Ti4ZnSnN2 (P-6m2) was studied in MS2, where its density of electronic states g(E) within roughly 0.2 eV on either side of the Fermi level equals 0.517 states/eV per atom.
Within MACE-MPA-0 (machine-learned potential), cubic CoW7 (Im-3m, no. 229) is found to have a formation energy of 0.12 eV atom⁻¹.
tetragonal BScN2 (P-4m2, no. 115) was studied in PBEsol (remark: doubtful: the cell is unstable against strain in DFT), where its c11 equals 341.1 GPa, its c12 equals 100.5 GPa, its c13 equals 148.3 GPa, its c33 equals 436.1 GPa and its c44 equals -183.8 GPa.
Within PBE, shandite-type Pb2Pd3S2 (uniaxial strain ε = -1% along [11-20]) is found to have an average volume per atom of 21.6 Å3/atom.
rhombohedral InYN2 (R-3m, no. 166) was studied in PBE, where its wavenumber of the lowest-lying optical phonon at the Brillouin zone centre (negative if imaginary) equals 101.8 cm⁻¹, its one-third of the trace of the high-frequency dielectric tensor equals 8.952 and its directionally averaged long-wavelength refractive index equals 2.992.
Within PBE+U, Cs2Mn2O3 (P21/c) is found to have a magnetic moment of 0.00 μB/atom.
Within vdW-DF-cx, hexagonal Ga2NP (P-6m2, no. 187) (lattice parameters set to Al2NP values) (remark: doubtful) is found to have a density of electronic states g(E) within roughly 0.2 eV on either side of the Fermi level of 0.075 states/eV per atom.
trigonal selenium (uniaxial strain ε = -1% along [11-20]) was studied in r²SCAN+D3(BJ), where its average volume per atom equals 26.9 Å3/atom. Measurements on unstrained Se (P3121) find a volume of 26.10 Å³/atom (diffraction).